Within DFT-PBEsol, InBiS3 in P2_1/m (remark: without LO-TO splitting) is found to have a top zone-centre optical mode of 297 cm^-1.
PbSi3CGe3 in Amm2 (+0.75% biaxial strain in the (010) plane) was studied in DFT-HSE06 (remark: without LO-TO splitting), where its top zone-centre optical mode equals 635 cm^-1.
V2WC2Si in P6_3/mmc was studied in DFT-PBEsol (remark: without LO-TO splitting), where its top zone-centre optical mode equals 694 cm^-1.
Within DFT-r2SCAN, BiY2SbSe6 in Pm (lattice fixed to that of Y2BiSbS6) (remark: without LO-TO splitting) is found to have a top zone-centre optical mode of 234 cm^-1.
W2NbHfN4 in P3m1 was studied in DFT-PBEsol (remark: without LO-TO splitting), where its top zone-centre optical mode equals 646 cm^-1.
CdZrPbO5 in P-1 was studied in DFT-PBEsol (remark: without LO-TO splitting), where its top zone-centre optical mode equals 678 cm^-1.
GaAlAg2S4 in I-4 was studied in DFT-r2SCAN (remark: without LO-TO splitting), where its top zone-centre optical mode equals 433 cm^-1.
SnSrS2 in P2_1/m was studied in DFT-PBEsol (remark: without LO-TO splitting), where its top zone-centre optical mode equals 239 cm^-1.
Within DFT-r2SCAN, B2 FeCo in Pm-3m ((111) plane strained biaxially by -3%, remaining dimensions unchanged) (remark: without LO-TO splitting) is found to have a top zone-centre optical mode of 317 cm^-1.
Within AM05, LiO (lithium peroxide) in P4_2/mnm (-1.6% uniaxial strain parallel to [100]) (remark: without LO-TO splitting) is found to have a top zone-centre optical mode of 863 cm^-1. As measured, unstrained LiO (P63/mmc) has a highest zone-centre phonon of 790 cm⁻¹ (powder, Raman).
Within DFT-HSE06, TiO2 (titania) in C2/m (remark: without LO-TO splitting) is found to have a top zone-centre optical mode of 823 cm^-1. When TiO2 (rutile, P42/mnm) is measured, the highest zone-centre phonon is 826 cm⁻¹ (Raman).
Within DFT-r2SCAN, Pb2BeMgAs4 in I-4 (remark: without LO-TO splitting) is found to have a top zone-centre optical mode of 486 cm^-1.
Within rVV10, WMo2Se6 in Cm (P = 1.5 GPa) (remark: without LO-TO splitting) is found to have a top zone-centre optical mode of 324 cm^-1.
GeO2 (germanium oxide) in I4_1/amd was studied in PET-OMAD-S (machine-learned potential) (remark: without LO-TO splitting), where its top zone-centre optical mode equals 790 cm^-1. When GeO2 (rutile-type, P42/mnm) is measured, the highest zone-centre phonon is 873 cm⁻¹ (300 K, micro-Raman spectroscopy).
Within HSE06+D3(BJ), Hf2GeS4Se2 in Cm (remark: without LO-TO splitting) is found to have a top zone-centre optical mode of 369 cm^-1.
La2PdSi3 in Pmm2 (+3% biaxial strain in the (001) plane) was studied in DFT-r2SCAN (remark: without LO-TO splitting), where its top zone-centre optical mode equals 394 cm^-1.
Within DFT-r2SCAN, Sc3Te2Se in P-3m1 (-1.5% uniaxial strain parallel to [0001]) (remark: without LO-TO splitting) is found to have a top zone-centre optical mode of 235 cm^-1.
Within DFT-PBEsol, MoTiSi2 in Pmn2_1 (remark: without LO-TO splitting) is found to have a top zone-centre optical mode of 427 cm^-1.
BaHgZn2Ga in Imm2 (at 2 GPa) was studied in DFT-PBEsol (remark: without LO-TO splitting), where its top zone-centre optical mode equals 186 cm^-1.
Within DFT-PBEsol, Sc3C2 in R-3c (remark: without LO-TO splitting) is found to have a top zone-centre optical mode of 533 cm^-1.
Within DFT-PBEsol, AuLa2O2 in I4/mmm (remark: without LO-TO splitting) is found to have a top zone-centre optical mode of 432 cm^-1.
Within MACE-MPA-0+D3(BJ) (machine-learned potential), Zn2GeTe4 in I-42m (-1.5% uniaxial strain along [100]) (remark: without LO-TO splitting) is found to have a top zone-centre optical mode of 212 cm^-1.
Pb4CGe3 in P-4m2 was studied in rev-vdW-DF2 (remark: without LO-TO splitting), where its top zone-centre optical mode equals 354 cm^-1.
Within DFT-PBEsol, IrScSi3 in I4mm (remark: without LO-TO splitting) is found to have a top zone-centre optical mode of 460 cm^-1.